Crystal, Space group, Case, Method, Remark, Atomic volume [Å³/atom], experiment
ZrRuCoMg, "F-43m, No. 216", -, HISS, "doubtful: a missing or small moment may come from starting with too little spin, or none", 15.1, -
RhNi2Pt2, "C2/m, No. 12", -, r2SCAN meta-GGA, -, 13.4, -
IrGa, Pnma, -, DFT (PBEsol), -, 14.7, IrGa (Pm-3m): volume 13.55 Å³/atom (diffraction)
BaTaNO2, "Imma, No. 74", -, DFT (PBEsol), -, 13.7, -
CoPtNi2Si4, "Pm, No. 6", under uniaxial strain of -2% in the [100] direction, r2SCAN meta-GGA, -, 12.5, -
YbGa2Al2, "I4/mmm, No. 139", -, revTPSS, -, 18.8, -
Al4PAsBiSb, "Pm, No. 6", -, DFT (PBEsol), -, 25.8, -
zinc silicon phosphide, "Pna21, No. 33", under uniaxial strain of +0.75% in the [100] direction, HSE06 hybrid DFT, -, 19.1, -
TiZr3SiGe, "P-6m2, No. 187", -, DFT (PBEsol), -, 17.8, -
WRu2Co, "R-3m, No. 166", -, PET-OMat-S (machine-learned potential), -, 13.9, -
CdZn7Te8, "R3m, No. 160", -, r2SCAN meta-GGA, -, 29.3, -
Ni2Nb2Si3Ge, "P4mm, No. 99", -, DFT (PBEsol), -, 13.4, -
Ti2Ta2Se7Te, "Pm, No. 6", -, r²SCAN+D3(BJ), -, 22.7, -
AgCd2GaTe4, "Pm, No. 6", -, PET-MAD-S 1.6 (machine-learned potential), -, 33.3, -
In6GaAs7, "R3, No. 146", -, HSE06 hybrid DFT, -, 27.6, -
VMoSiC3, P3m1, -, DFT (PBEsol), -, 11.3, -
CoSb2-type iridium pernitride, -, -2.25% (100) biaxial strain, PET-MAD-S 1.6 (machine-learned potential), -, 8.8, -
SnGaH5, "Immm, No. 71", -, DFT (PBEsol), -, 11.8, -
Ti2Si2CrC5, "P3m1, No. 156", -, DFT (PBEsol), -, 11.5, -
LaCu2BiO2Te2, "Cm, No. 8", -, DFT (PBEsol), doubtful: it relaxed to a cell whose proportions differ from the given one's by over 8%, 19.3, -
chromium vanadate, "Cmmm, No. 65", -, r2SCAN meta-GGA, -, 9.7, CrVO4 (Cmcm): volume 11.38 Å³/atom (diffraction)
Sc5Co4Ga, "P4/mmm, No. 123", -, DFT (PBEsol), -, 15.3, -
V2Ti2O7, Fd-3m, -, N12, -, 9.8, -
Mg4Pb, P-3m1, -, DFT (PBEsol), -, 24.1, -
TiSe2, Pa-3, -, r²SCAN+D3(BJ), -, 20.6, TiSe2 (P-3m1): volume 21.60 Å³/atom (diffraction)
Hf3TeS5, "P31m, No. 157", -, r²SCAN+D3(BJ), doubtful, 24.2, -
PbZn3Se2Te2, "Pmm2, No. 25", -, PET-OMat-S+D3(BJ) (machine-learned potential), -, 29.1, -
Al2SeS, "P21/m, No. 11", -, PET-OMAD-S+D3(BJ) (machine-learned potential), -, 21.9, -
Hf4Fe3Zn, P4/mmm, -, vdW-DF-cx, -, 15.6, -
RbTiPO5, Pna21, at 10 GPa, PET-MAD-S 1.6+D3(BJ) (machine-learned potential), -, 12.5, RbTiPO5 (Pna21) at ambient pressure: volume 14.00 Å³/atom (diffraction)
IrAlO4, "I41md, No. 109", under 10 GPa, DFT (PBEsol), -, 9.4, -
Ca2Al3Ga5, Pm, -, r2SCAN meta-GGA, -, 20.0, -